When ZnS (F-43m) is measured, the electronic permittivity is 5.14 (zincblende) and the refractive index is 2.36 (cubic, polycrystal, at 600 nm, CVD, hot isostatically pressed, multispectral grade). When ZnS (wurtzite, P63mc) is measured, the size of the birefringence is 0.004 (single crystal, at 1400 nm). We ran PBEsol+U+D3(BJ)-ATM on zinc-blende ZnS (space group No. 216) and found that its mean clamped-ion dielectric constant is 5.834, its n_avg (long-wavelength limit, mean over directions) is 2.416 and its extraordinary minus ordinary refractive index is 0.000.
When Sn2SSe3 (space group No. 164) (at the lattice parameters of Pt2SSe3) is calculated with HSE, the theoretical band-gap energy is 0.41 eV.
When TaNb2W3 (space group P4/mmm) is calculated with GGA-PBEsol, the ab-plane electron-phonon resistivity at 300 K is 4.331 μΩ-cm, the phonon-limited electrical resistivity ρc at 300 K is 5.160 μΩ-cm, the electron-phonon mass enhancement parameter λ is 0.253 and the electronic mean free path at T = 300 K is 16.37 nm.
We ran DSH on Sc3InAl2N6 (space group Pmmm) and found that its theoretical band-gap energy is 2.12 eV.
We ran GGA-PBEsol on ZrCd2O4 (space group No. 74) (at the lattice parameters of Mg2ZrO4) and found that its wavenumber of the lowest-lying optical phonon at the Brillouin zone centre (negative if imaginary) is -73.67 cm⁻¹, its mean clamped-ion dielectric constant is 4.806 and its n_avg (long-wavelength limit, mean over directions) is 2.192.
Experimentally, unstrained CN (Pbca) has a highest zone-centre phonon of 2340 cm⁻¹ (20 K, Raman spectroscopy). When CN (space group No. 58) (+1% uniaxial strain parallel to [010]) is calculated with MACE-MPA-0+D3(BJ) (machine-learned potential) (remark: without LO-TO splitting), the maximum zone-center phonon frequency (no LO-TO splitting) is 1174 cm⁻¹.
We ran GGA-PBEsol on AlRh2Mo (space group No. 123) and found that its Debye temperature (elastic) is 524.9 K.
We ran HSE on Zn2CdMgSe4 (space group No. 160) (at the lattice parameters of MgCdZn2S4) and found that its theoretical direct gap Eg,dir is 2.419 eV.
When Al4NP2Sb (space group P3m1) (on the lattice of Ga4NP2Sb) is calculated with HSE, the electronic density of states near the Fermi level (within about 0.2 eV) is 0.075 states/eV per atom.
When HfSi7 (space group Fm-3m) is calculated with r²SCAN, the mean atomic volume is 14.8 Å^3/atom.
We ran r²SCAN on GaIr4Fe3 (space group No. 123) and found that its wavenumber of the lowest-lying optical phonon at the Brillouin zone centre (negative if imaginary) is 94.38 cm⁻¹.
When Ti4Sc2C3 (space group No. 12) is calculated with optPBE-vdW, the mean atomic volume is 14.6 Å^3/atom.
When TiHfO6 (space group No. 6) is calculated with r²SCAN+D3(BJ) (remark: doubtful), the me* is 3.29 m₀.
When HgAg2Se4 (space group No. 88) is calculated with r²SCAN+SOC, the mean atomic volume is 23.6 Å^3/atom.
We ran DD-RSH-CAM on TiMn2O6 (space group P-31m) (remark: not the ground state) and found that its theoretical band-gap energy is 2.86 eV.
We ran PET-OMat-S (machine-learned potential) on ZnMgSiS4 (space group No. 74) and found that its mean atomic volume is 18.7 Å^3/atom.